According to DFT-HSE06, BaLi4Sb2 in R-3m has a calculated Eg^dir of 1.681 eV and a median optical transition energy of 3.906 eV.

At the PET-MAD-S 1.6 (machine-learned potential) level, ZrTi3Bi2P2 in P3m1 shows a cell volume per atom of 19 Å³/atom.

At the DFT-r2SCAN level, MnNbTa in No. 74 shows a net spin moment of 0.4 μB/atom.

At the PBEsol+SOC level, Al4NiCo2Ir in No. 166 shows a net spin moment of 0.2 μB/atom.

At the DFT-r2SCAN level, Sc3MgSe in No. 65 shows a cell volume per atom of 25 Å³/atom.

At the DFT-PBEsol level, ordered Ga0.25Al0.75P0.75As0.25 in No. 160 (fixed GaAl3P3Sb cell) shows a calculated Eg^dir of 1.290 eV.

At the DD-RSH-CAM level, wolframite InTaO4 in P2/c (+1% biaxial strain in the (010) plane) shows a calculated VBM–CBM gap of 6.2 eV.

According to DFT-PBEsol, AgAu8 in No. 139 ([110] axis strained uniaxially by -0.5%) has a density of states within about 0.2 eV of the Fermi energy of 0.255 states/eV per atom.

According to SevenNet-0 (machine-learned potential), cubic AlPt3 (under biaxial strain of +0.8% in the (110) plane) has a cell volume per atom of 15 Å³/atom.

According to r2SCAN+rVV10, MoOF4 in No. 15 has a mean Mo-site bond distance (CN = 5) of 1.819 Å.

According to DFT-r2SCAN, Ag4Hg5Al in P4/mmm has a theoretical density of 12.24 g/cm^3, a mean nearest-neighbor separation of 2.986 Å, a unit-cell edge length a of 3.143 Å, a unit-cell edge length c of 20.07 Å and a mean Hg-site bond distance (CN = 12) of 3.044 Å.

At the PET-MAD-S 1.6 (machine-learned potential) level, RbNCO in No. 160 (remark: without LO-TO splitting) shows an ω_max(Γ) of 2178 cm-1.

According to DFT-PBEsol, AlGaPd2Sr in No. 119 has a lowest ω_opt(Γ) (< 0 if imaginary) of 98.68 cm-1.

According to PET-MAD-S 1.6 (machine-learned potential), ordered Ta0.25Nb0.75As0.5Sb0.5 in No. 8 has a Hill-averaged shear modulus GH of 76.37 GPa, a Young's modulus E in the Hill approximation of 194.1 GPa, a Voigt-Reuss-Hill Poisson ratio ν_VRH of 0.271, a vL (polycrystal) of 5.159 km s⁻¹, an isotropic aggregate VS of 2.891 km s⁻¹ and an elastic-constant Debye temperature TD of 356.7 K.

At the rVV10 level, Al3PAs2 in No. 71 shows a cell volume per atom of 18 Å³/atom.

At the DFT-r2SCAN level, wurtzite InAs in No. 186 ([0001] axis strained uniaxially by +2%) (remark: doubtful: the gap is so narrow that the bands may be crossed or inverted) shows a calculated Eg^dir of 0.023 eV. Experimentally, InAs (wurtzite, P63mc) has a band gap of 0.48 eV (nanostructure, 10 K, polarized photocurrent spectroscopy).

At the HSE12 level, RuZr2Ge2 in No. 127 shows a calculated VBM–CBM gap of 0.0 eV.

According to SevenNet-0 (machine-learned potential), Al2Ga2BAs5 in No. 160 has a K0 of 66 GPa.

According to TASK, Au2In4Sn in I4mm has a density of states within about 0.2 eV of the Fermi energy of 0.396 states/eV per atom.

At the HSE06+D3 level, Sn4HfSe10 in No. 164 (-4.5% [1-100] uniaxial strain, lateral dimensions fixed) shows a calculated VBM–CBM gap of 0.7 eV.

According to rev-vdW-DF2, PtSnZrS6 in No. 156 has a cell volume per atom of 21 Å³/atom.

According to rVV10, C28H24N2O4Se4 in No. 2 (remark: doubtful) has an effective mass of electrons of 2.00 m_e.

According to rev-vdW-DF2, GaAlS2 in P-6m2 (remark: without LO-TO splitting) has an ω_max(Γ) of 488 cm-1.

According to DFT-PBEsol, AgCa in No. 221 has a cell volume per atom of 24 Å³/atom. In experiments on AgCa (Cmcm), the volume is 27.22 Å³/atom (diffraction).